C8H8I2 (P21/c): theory against experiment

Volume. Calculations give 12.59 Å³/atom with r2SCAN+rVV10. Experiment gives 12.92 Å³/atom (89 K, diffraction).